First-principles data

Compound & Space group & System & Method & Remark & Result & observed \\
\hline
hafnium zirconium titanium nitride (Hf2ZrTi2N5) & #139 & +1.5% equibiaxial strain in (001) & PET-OMat-S (machine-learned potential) & - & energy relative to the unstrained structure 8.311 meV per atom; half-trace of the in-plane stress tensor (compression negative) 7.731 GPa & - \\
RbWP2F & #123 & - & PBE & - & average DOS within approximately ±0.2 eV of the Fermi level 0.553 states/eV per atom & - \\
In10SbP3As6 & P1 & +1.5% shear strain between [001] and [100] & PBEsol & - & average nearest-neighbor distance ⟨dNN⟩ 2.596 Å; shortest In–neighbor distance in the first coordination shell 2.551 Å; d_max from In to its first coordination shell 2.778 Å & - \\
Cd2SSe & #160 & - & vdW-DF-cx & - & average volume per atom 26.5 Å³ per atom & - \\
chromium titanium hafnium nitride (CrTiHfN3) & #156 & -2% equibiaxial strain in (0001) & PBE & - & cell parameter a 3.031 Å; unit cell dimension c 7.400 Å; density 9.036 g/cm^3; average nearest-neighbor distance ⟨dNN⟩ 2.118 Å; shortest Ti–neighbor distance in the first coordination shell 2.131 Å; d_max from Ti to its first coordination shell 2.143 Å & - \\
Mn8Ni6P7 & P-6 & - & PBE & - & calculated E_CBM − E_VBM over the mesh k-points only (may exceed the true Eg, taken as 0 if below 0.1 eV) 0.00 eV & - \\
manganese iridium oxide (Mn3IrO) & #115 & - & PBE & - & heat of formation -0.48 eV/atom & - \\
NiSnNb2O8 & C2/m & +0.5% biaxial strain in the (001) plane & PBE & - & cell parameter a 8.945 Å; b-axis length 5.951 Å; unit cell dimension c 6.373 Å; density 4.810 g/cm^3; average nearest-neighbor distance ⟨dNN⟩ 1.883 Å; shortest O–neighbor distance in the first coordination shell 1.777 Å & - \\
SnGeSe2 & - & sheet & GLLB-SC & doubtful: the k-points may have missed a band edge, or a crossing of bands & calculated direct gap Eg,dir 1.720 eV & - \\
cubic Laves phase SrIr2 & - & - & PW91 & - & average DOS within approximately ±0.2 eV of the Fermi level 1.099 states/eV per atom & - \\
Ga3P2As & #44 & - & PBEsol & - & minimum optical phonon frequency ω_min at the Γ point (imaginary modes negative) 84.18 cm⁻¹ & - \\
WSSe & - & sheet & GFN1-xTB (tight binding) & - & calculated direct gap Eg,dir 2.102 eV & - \\
scandium indium gallium nitride (Sc2InGaN4) & #65 & - & GW (G0W0 from PBE) & - & calculated direct gap Eg,dir 0.826 eV & - \\
β-InSe & P63/mmc & started as P63/mmc & HSE06 & - & calculated direct gap Eg,dir 1.114 eV & band gap = 1.34 eV (single crystal, 17 K, optical absorption edge) \\
Fe3RhN & Pm-3m & - & LDA & doubtful & magnetization M 1.07 μB per atom & net moment = 1.66 μB/atom (from the saturation magnetisation) \\
potassium chromium oxide (K4Cr2O5) & #15 & - & PBE+U & - & magnetization M 0.00 μB per atom & - \\
YB5C & #99 & - & MACE-MPA-0 (machine-learned potential) & - & minimum optical phonon frequency ω_min at the Γ point (imaginary modes negative) 133.8 cm⁻¹ & - \\
L10 FeNi & #123 & +2% biaxial (001) strain at constant perpendicular cell length & PBEsol & - & average DOS within approximately ±0.2 eV of the Fermi level 0.651 states/eV per atom; average band velocity magnitude at EF 4.534 10⁵ m/s; electron spin polarization in an energy window around EF -47.10 %; largest local spin magnetic moment μ_spin 2.633 μB; half-trace of the in-plane stress tensor (compression negative) 8.461 GPa & unstrained Fe0.5Ni0.5 (alloy, Fm-3m): ordered moment = 2.54 μB (single crystal, for Fe, 300 K, disordered, neutron scattering) \\
InBAs2 & #115 & +4.5% equibiaxial strain in (001) & LDA & - & average DOS within approximately ±0.2 eV of the Fermi level 0.038 states/eV per atom; energy relative to the unstrained structure 31.01 meV per atom; half-trace of the in-plane stress tensor (compression negative) 5.266 GPa & - \\
HfZrSe4 & P21/c & - & PBE & - & energy per atom referenced to the R-3m structure -205.3 meV per atom & - \\
MnFeCoNi & P3m1 & - & PBEsol & doubtful & magnetization M 0.40 μB per atom & MnFeCoNi (fcc, Fm-3m): saturation moment per atom = 0.19 μB (as-cast, not at 0 K) \\
InGaAlP3 & P3m1 & - & PBEsol & - & cell parameter a 3.954 Å; unit cell dimension c 19.41 Å; density 3.847 g/cm^3; average nearest-neighbor distance ⟨dNN⟩ 2.384 Å; shortest In–neighbor distance in the first coordination shell 2.481 Å; d_max from In to its first coordination shell 2.543 Å & - \\
LiNbO3-type ZnTiO3 & R3c & - & PBEsol & - & average volume per atom 10.2 Å³ per atom & - \\
GeTeO4 & #65 & - & LDA & - & orientationally averaged effective hole mass (harmonic average) 0.530 m_0 & - \\